First-principles data

compound & space group & case & measured & functional & remark & result \\
\hline
HfTiTa2Nb2C6 & P3m1, #156 & +1.2% axial strain in the [0001] direction & - & DFT (PBEsol) & - & mean atomic volume 11.1 Å^3/atom \\
SnSiO4 & F-43m, #216 & - & - & DFT (PBEsol) & - & effective mass of electrons 0.47 m₀ \\
TaNbCo3Cu3 & P-6m2 & - & - & r2SCAN+rVV10+SOC & - & density of states within about 0.2 eV of the Fermi energy 0.775 states/eV per atom \\
MnFe2Ni9 & P4/mmm, #123 & (001) in-plane biaxial strain of -1% & - & WC & - & magnetic moment per atom 1.19 μB per atom \\
cubic CsHgCl3 & Pm-3m, #221 & under uniaxial strain of +1.5% in the [110] direction, other dimensions fixed & - & DFT (PBE) & - & mean nearest-neighbour distance 2.932 Å; shortest Hg nearest-neighbour distance 2.700 Å; longest Hg–neighbour distance in the first coordination sphere 2.721 Å \\
NaBiS2 (sodium bismuth sulfide) & R-3m, #166 & (0001) in-plane biaxial strain of -1.6% & - & DFT (PBEsol) & - & mean atomic volume 23.0 Å^3/atom \\
anatase-type zirconia & - & - & - & SCAN & doubtful & directionally averaged hole effective mass (harmonic mean) 1.204 m₀ \\
cubic cesium lead bromide & Pm-3m, #221 & - & volume 40.45 Å³/atom (diffraction) & PET-OMat-S (machine-learned potential) & - & mean atomic volume 43.3 Å^3/atom \\
La2LuCr3O9 & P63cm & - & - & PBE+U & - & largest atomic spin magnetic moment 2.930 μ_B \\
InP (indium phosphide) & - & (001) in-plane biaxial strain of -1.5% & unstrained InP (cubic (-43m), F-43m): band gap 1.35 eV & PBEsol0 & - & calculated minimum vertical band gap 1.963 eV \\
chalcopyrite zinc silicon arsenide & I-42d, #122 & (001) in-plane biaxial strain of -1% & unstrained ZnSiAs2 (I-42d): smallest direct gap 2.12 eV (300 K, reflectance spectra) & PBE0@PBE & - & calculated minimum vertical band gap 2.528 eV \\
YTe (yttrium monotelluride) & P-6m2, #187 & (0001) biaxial strain, ε∥ = +2.25%, ε⊥ = 0 & - & DFT (PBE) & without LO-TO splitting & highest-frequency Γ mode without LO–TO splitting 157 cm^-1 \\
GaSb (gallium antimonide) & - & (111) in-plane biaxial strain of -4.5% & unstrained GaSb (zincblende, F-43m): band gap 0.73 eV (300 K) & HSE06 hybrid DFT & - & calculated minimum vertical band gap 0.450 eV \\
Al3N2Sb & P3m1 & - & - & DFT (PBE) & - & density of states within about 0.2 eV of the Fermi energy 0.202 states/eV per atom; Drude plasma energy ħω_p averaged over directions 5.484 eV; ab-plane unscreened plasma frequency 6.686 eV; ρ × λ (directional average) 20.15 10⁻¹⁶ Ω m²; ab-plane ρ × λ 14.06 10⁻¹⁶ Ω m² \\
HfTe2 (hafnium ditelluride) & P-3m1, #164 & - & - & PBE+D3(BJ) & - & mean atomic volume 28.4 Å^3/atom \\
W2Co & Fmmm, #69 & - & - & optB86b-vdW & - & E_form 0.07 eV per atom \\
Sb (antimony) & I4_1/amd, #141 & - & Sb (R-3m): volume 29.99 Å³/atom (78 K, diffraction) & PET-OMat-S (machine-learned potential) & - & mean atomic volume 29.5 Å^3/atom \\
Ta2Nb2AsP3 & Pmm2, #25 & -2.4% axial strain in the [100] direction & - & DFT (PBEsol) & doubtful: the k-mesh, or the interpolation on it, may be too coarse & density of states within about 0.2 eV of the Fermi energy 0.123 states/eV per atom \\
PbSnO2 & I-4m2, #119 & - & - & SevenNet-l3i5 (machine-learned potential) & doubtful: it includes the strain energy of another functional's geometry & E_form -1.22 eV per atom \\
PtPdSe4 & P2/m, #10 & at the lattice parameters of PtPdTe4 & - & rev-vdW-DF2 & - & density of states within about 0.2 eV of the Fermi energy 0.365 states/eV per atom \\
VPtTe4 & P2/m & -1% biaxial strain in the (001) plane & - & PBE+D3(BJ) & - & mean atomic volume 24.5 Å^3/atom \\
wurtzite magnesium oxide & P6_3mc, #186 & (10-10) in-plane biaxial strain of -1% & unstrained MgO (Fm-3m): volume 9.33 Å³/atom (298 K, diffraction) & rigid-ion Morse (force field) & - & mean atomic volume 12.0 Å^3/atom \\
Ir2Au2Ga3Al3 & Pm & -1.6% uniaxial strain along [001] & - & DFT (PBE) & - & density of states within about 0.2 eV of the Fermi energy 0.207 states/eV per atom \\
FeS2 (iron disulfide) & Pnnm, #58 & at the lattice parameters of FeSe2 & - & r2SCAN meta-GGA & - & calculated energy band gap 1.01 eV \\